## sederholmite (NiSe), Al_Ni, 1 in 16
DFT (PBEsol) results
energy of substitution: -0.46 eV

## TaTe2 [P63/mmc], sheet, 1 layer
PBE+D3(BJ) results
workfunction: 4.87 eV

## tetragonal WMoGe2Si2 [P4mm], neutral V_Mo, 24-atom cell
DFT (PBE) results
DOS within ~0.4 eV of EF: 0.242 states/eV per atom

## cubic Si3P4 [I-43d], neutral V_P, 28-atom cell
DFT (PBE) results
average nearest-neighbor outward relaxation at the defect site: -0.334 Å
maximum host-atom displacement: 0.361 Å

## cubic potassium sodium selenide KNaSe [F-43m], (110) slab, 5.2 Å film
DFT (PBEsol) results
⟨dNN⟩: 2.950 Å
z_max − z_min of the slab's atomic positions: 3.347 Å
separation of the closest pair of atoms: 2.825 Å

## trigonal In3AsSb2 [P3m1], Ge_As, 1 in 4
DFT (PBEsol) results
DOS within ~0.4 eV of EF: 0.164 states/eV per atom

## trigonal Cd4Se3Te [P3m1], Sb_Cd (site 2 of 4), 1 in 16
BLYP+D3(BJ) results
remark: doubtful: it includes the strain energy of another functional's geometry
energy of substitution: 2.27 eV

## monoclinic ruthenium iridium oxide Ru3IrO8 [C2/m], neutral B_i, 24-atom cell, from the pure elements
SevenNet-0 (machine-learned potential) results
formation enthalpy: -1.95 eV

## monoclinic In3Al2P4Sb [Cm], (010) slab, 8.2 Å film
DFT (PBE) results
ionisation energy: 5.35 eV

## Ga2AlP2Sb [I-4m2]
DFT (PBE) results
enthalpy of formation: -0.34 eV per atom

## orthorhombic Cd2SnO4
DFT-LDA results
enthalpy of formation: -1.66 eV per atom

## Sb2Se3, sheet
PBE+D3 results
conduction band minimum below the vacuum level: 4.73 eV

## hexagonal mercury zinc telluride HgZnTe2 [P63mc], neutral Hg_Zn, 32-atom cell, from the pure elements
optB88-vdW results
remark: doubtful: it includes the strain energy of another functional's geometry
formation enthalpy: 0.99 eV

## Ga3Al3As2Sb4 [Cm]
PET-MAD-S 1.6 (machine-learned potential) results
enthalpy of formation: -0.30 eV per atom

## MoW3S8 [Imm2], neutral S vacancy (site 3 of 4), 24-atom cell
HSE06@PBE results
calculated maximum gap around the Fermi energy: 0.781 eV
calculated electronic gap between occupied and empty levels: 0.781 eV
expt.: Mo0.25W0.75S2 (alloy, P63/mmc): band gap 2.27 eV (1 layer, 300 K, scanning tunnelling spectroscopy)

## wulfenite (PbMoO4), Nb_Mo, 1 in 4
r2SCAN meta-GGA results
lattice parameter a: 5.424 Å
c: 11.85 Å
average nearest-neighbor distance at the 4-coordinate dopant site: 1.867 Å
relative change in volume per atom: -2.902 %